{"compound": "CaCd2As2", "space_group": "P-3m1, no. 164", "method": "PET-OMAD-S (machine-learned potential)", "mean atomic volume [Å³ per atom]": 23, "experiment": "volume 23.99 Å³/atom (diffraction)"}
{"compound": "AlAs", "method": "DFT (PBE)", "mean atomic volume [Å³ per atom]": 24, "experiment": "volume 22.67 Å³/atom (diffraction)"}
{"compound": "GaAs", "system": "-1.5% biaxial strain in the (001) plane", "method": "PET-OMAD-S+D3(BJ) (machine-learned potential)", "strain energy [meV/atom]": 3.361, "⟨σ∥⟩ (tension positive) [GPa]": -1.635}
{"compound": "Al2AsP", "space_group": "P3m1, no. 156", "method": "DFT (PBEsol)", "bulk elastic modulus [GPa]": 79}
{"compound": "Hf2ZrB6", "space_group": "R-3m, no. 166", "method": "DFT (r2SCAN)", "remark": "doubtful: it includes the strain energy of another functional's geometry", "mixing energy relative to HfB2 and ZrB2 in the P6/mmm structure [meV/atom]": 0.198}
{"compound": "HfTaTi2N4", "space_group": "I-4m2, no. 119", "method": "DFT (PBEsol)", "lowest optical phonon frequency at Γ (imaginary shown as negative) [cm-1]": 146.4, "e-ph resistivity at 300 K (I ∥ ab) [μΩ cm]": 24.48, "phonon resistivity ρph parallel to c at T = 300 K [μΩ cm]": 24.09, "electron-phonon coupling constant λ": 1.208, "electron mean free path at 300 K [nm]": 2.486}
{"compound": "HfSiC2", "space_group": "P3m1, no. 156", "method": "PET-MAD-S 1.6 (machine-learned potential)", "remark": "without LO-TO splitting", "highest phonon wavenumber at q = 0 (without LO–TO splitting) [cm-1]": 825}
{"compound": "zinc-blende LiI", "space_group": "F-43m", "method": "PET-OMAD-S (machine-learned potential)", "energy relative to the rock-salt phase [meV/atom]": 9.12}